DFT results

zinc nickel silicide (Zn2Ni3Si) [R-3m, rhombohedral] by mBEEF -> heat of formation -0.3 eV per atom
Al2Ga3P3Sb2 [Imm2, orthorhombic], -3% (001) biaxial strain, out-of-plane dimension fixed by r2SCAN meta-GGA -> strain energy 23.54 meV atom⁻¹, mean in-plane stress (negative in compression) -5.721 GPa
MgZn4SeTe4 [R3m] by r2SCAN meta-GGA -> average electron effective mass 0.17 mₑ
ZrSSe [P21/m, monoclinic] by HSE06+D3 -> computed bandgap energy 1.3 eV; vs experiment: ZrSSe (P-3m1): band gap = 1.46 eV (single crystal, n-type, approximate)
ordered Cs0.2K0.8H [C2/m, monoclinic], ε_biax = -1% in the (001) plane by r2SCAN meta-GGA -> length of lattice vector a 13.49 Å, b lattice parameter 4.050 Å, unit-cell parameter c 10.16 Å, density ρ 2.017 g/cm^3, nearest-neighbor distance averaged over all atoms 2.789 Å, minimum first-shell coordination distance d_min of Cs 3.049 Å
GaAl3N3P [Cm, monoclinic] by r2SCAN meta-GGA (remark: doubtful) -> direction-averaged hole mass mh (harmonic mean) 0.418 mₑ
intermetallic TiRu2RhAl2 [Cmmm, orthorhombic], +1.2% strain applied along the [010] axis by r2SCAN+SOC -> N(E) within ~0.2 eV of EF 0.356 states/eV per atom, strain energy 1.725 meV atom⁻¹, tension-positive uniaxial stress 3.451 GPa
intermetallic RuSn2 [I4/mcm, tetragonal], ε_biax = -0.8% in the (100) plane by r2SCAN meta-GGA -> volume per atom 19 Å³/atom; vs experiment: unstrained RuSn2 (I4/mcm): volume = 19.37 Å³/atom (diffraction)